| crystal | symmetry | system | theory | remark | result | experiment |
|---|---|---|---|---|---|---|
| Cu2InGaSe4 | I-4 | - | HISS | - | theoretical bandgap 1.5 eV | - |
| CaTaP2 | R-3m | - | PBEsol | - | heat of formation -1.0 eV/atom | - |
| tetragonal ordered Ba0.5Sr0.5AgTeF | P4mm, no. 99 | - | r2SCANh | - | theoretical bandgap 2.5 eV | - |
| TlSrFCl2 | P21/m | on the lattice of TlCdFCl2 | rVV10 | without LO-TO splitting | top zone-centre optical mode 380 cm-1 | - |
| cubic Hf-Cu-Al compound HfCu4Al | F-43m, no. 216 | - | r2SCAN | - | electron-phonon coupling constant λ 0.368; electronic mean free path ℓ at 300 K 5.574 nm | - |
| rhombohedral sodium iridium sulfide (NaIrS2) | R3m, no. 160 | - | PBEsol | without LO-TO splitting | top zone-centre optical mode 344 cm-1 | - |
| rhombohedral SnSi8C | R3m, no. 160 | - | HSE06 | - | cell volume per atom 19 Å3/atom | - |
| L12 Ni3Cr | Pm-3m, no. 221 | - | r2SCAN | - | density of electronic states g(E) within roughly 0.2 eV on either side of the Fermi level 1.085 states/eV per atom; average vF 2.022 10⁵ m/s; spin polarization near the Fermi level 72.72 %; maximum local spin moment 2.665 Bohr magnetons | - |
| monoclinic Y-Sc-Ag compound YScAg4 | C2/m, no. 12 | - | PBEsol | - | lattice parameter a 9.620 Å; length of lattice vector b 3.589 Å; length of lattice vector c 7.208 Å; density ρ 8.117 g/cm3; mean NN distance 2.891 Å; angle between the a and c axes of the conventional cell 111.7 ° | - |
| cubic lithium oxide | Fm-3m, no. 225 | uniaxial strain ε = +2.4% along [110] | rigid-ion Morse (force field) | - | ΔE vs. the undeformed cell 2.166 meV/atom; uniaxial tensile stress (negative in compression) 3.514 GPa | - |
| monoclinic lithium copper oxide (Li5CuO4) | C2/m, no. 12 | - | PBEsol | - | theoretical Eg^dir 1.238 eV | - |
| tetragonal CuNa2PS4 | I-4, no. 82 | - | PBEsol | doubtful | hole effective mass (harmonic mean over directions) 1.683 m₀ | - |
| cubic Hf-Au-Ni-Zn compound HfAuNiZn | F-43m, no. 216 | - | PBEsol | - | cell volume per atom 15 Å3/atom | - |
| monoclinic PdKRbBr3Cl | Pm, no. 6 | - | PBEsol | - | effective mass of electrons 0.83 m₀ | - |
| SrCa2In3Bi6 | C2/m | - | PET-MAD-S 1.6 (machine-learned potential) | - | modulus of rigidity (Hill average) 10.47 GPa; VRH Young's modulus 28.54 GPa; Γ-point frequency of the computational cell's topmost phonon branch 150.7 cm-1; E_mix (ref. SrInBi2 and CaInBi2, both P4/mmm) -0.038 meV/atom; ν (Hill average) 0.363; polycrystalline longitudinal sound velocity 2.456 km/s | - |
| monoclinic ordered Ba0.75Sr0.25AgP0.5As0.5 | Cm, no. 8 | - | PET-OMat-S (machine-learned potential) | - | modulus of rigidity (Hill average) 29.29 GPa; VRH Young's modulus 72.96 GPa; Γ-point frequency of the computational cell's topmost phonon branch 245.9 cm-1; E_mix (ref. Sr2Ag2PAs and Ba2Ag2PAs, both P-6m2) 3.601 meV/atom; ν (Hill average) 0.245; polycrystalline longitudinal sound velocity 3.843 km/s | - |
| hexagonal Nb-Zn compound Nb5Zn | P-62m, no. 189 | - | PBEsol | - | heat of formation 0.2 eV/atom | - |
| Pb2MgSnSe4 | P2/m | on the lattice of Pb2CdSnSe4 | HSE06 | - | theoretical Eg^dir 0.276 eV | - |
| monoclinic Ba-Mg-In compound Ba2MgIn3 | Cm, no. 8 | ε_biax = -0.75% in the (001) plane | HSE06 | - | cell volume per atom 33 Å3/atom | - |
| rhombohedral SnPb4Se2Te3 | R3m, no. 160 | ε_biax = -1.5% in the (0001) plane | HSEsol+SOC | - | ΔE vs. the undeformed cell 2.898 meV/atom; half-trace of the in-plane stress tensor (compression negative) -0.811 GPa | - |
| cubic triiron aluminide | Fm-3m, no. 225 | (111) biaxial strain, ε∥ = +3.6%, ε⊥ = 0 | r2SCAN | - | theoretical bandgap 0.0 eV | unstrained Fe3Al (Fm-3m): band gap = 0 eV (metallic, no gap) |
| rhombohedral ordered Cd0.2Hg0.4Zn0.4Te | R3m, no. 160 | - | PET-MAD-S 1.6 (machine-learned potential) | - | wavenumber of the lowest-lying optical phonon at the Brillouin zone centre (negative if imaginary) 19.29 cm-1 | - |
| tetragonal ordered Cd1.5Zn0.5Au | P4/mmm, no. 123 | - | HSE06 | doubtful: it includes the strain energy of another functional's geometry | heat of formation -0.1 eV/atom | - |
| tetragonal Ti-Co-Cu-Rh compound Ti6CoCuRh4 | I4/mmm, no. 139 | - | HISS | doubtful | cell volume per atom 15 Å3/atom | - |
| Mg4Mn4Si3Ge | I4mm | +0.5% uniaxial strain along [110] | PBEsol | not the ground state | density of electronic states g(E) within roughly 0.4 eV on either side of the Fermi level 0.548 states/eV per atom; spin polarization near the Fermi level -10.28 %; maximum local spin moment 1.803 Bohr magnetons; ΔE vs. the undeformed cell 0.126 meV/atom; uniaxial tensile stress (negative in compression) 0.524 GPa | - |
| La2RhGe | Amm2 | - | r2SCAN | - | density of electronic states g(E) within roughly 0.2 eV on either side of the Fermi level 0.814 states/eV per atom; average vF 3.019 10⁵ m/s; isotropically averaged Drude plasma energy 3.187 eV; directionally averaged resistivity–mean free path product 16.27 10⁻¹⁶ Ω m² | - |
| Ba2Sn3O8 | C2/m | - | SevenNet-l3i5 (machine-learned potential) | - | wavenumber of the lowest-lying optical phonon at the Brillouin zone centre (negative if imaginary) 91.70 cm-1 | - |
| tetragonal yttrium palladium telluride (YPd5Te) | P4/mmm, no. 123 | - | PBEsol | - | wavenumber of the lowest-lying optical phonon at the Brillouin zone centre (negative if imaginary) 98.73 cm-1; ρab (phonon-limited, 300 K) 46.01 μΩ-cm; c-axis resistivity due to electron-phonon scattering at 300 K 35.36 μΩ-cm; electron-phonon coupling constant λ 0.271; electronic mean free path ℓ at 300 K 6.951 nm | - |
| trigonal ordered MgS0.5Te0.5 | P3m1, no. 156 | -3% uniaxial deformation along [0001], cell otherwise fixed | vdW-DF3-opt2 | - | theoretical bandgap 1.6 eV | - |
| Al | Fm-3m | +3.38% shear strain between [001] and [110] | SCAN | - | density of electronic states g(E) within roughly 0.2 eV on either side of the Fermi level 0.370 states/eV per atom; average vF 15.14 10⁵ m/s; isotropically averaged Drude plasma energy 12.45 eV; directionally averaged resistivity–mean free path product 5.237 10⁻¹⁶ Ω m²; ΔE vs. the undeformed cell 1.935 meV/atom; stress in shear 1.518 GPa | unstrained Al (Fm-3m): plasma energy = 14.8 eV, product of resistivity and mean free path = 7.6 10⁻¹⁶ Ω m² (single crystal, by Fuchs' model, residual resistivity against thickness) |
| TiIrRh2 | P4/mmm | - | HSEsol | - | density of electronic states g(E) within roughly 0.4 eV on either side of the Fermi level 0.567 states/eV per atom | - |
| rhombohedral ordered ZnSe0.75Te0.25 | R3m, no. 160 | - | LDA | - | cell volume per atom 23 Å3/atom | - |